At the EAM (force field) level, L12 Ni3Co in Pm-3m shows a volume of 11.0 Å^3/atom.

In the lab, SnS (Pnma) shows a volume of 24.31 Å³/atom (diffraction). According to GGA-PBEsol, alpha-stannous sulfide (remark: doubtful: it relaxed to a cell whose proportions differ from the given one's by over 8%) has a volume of 23.5 Å^3/atom.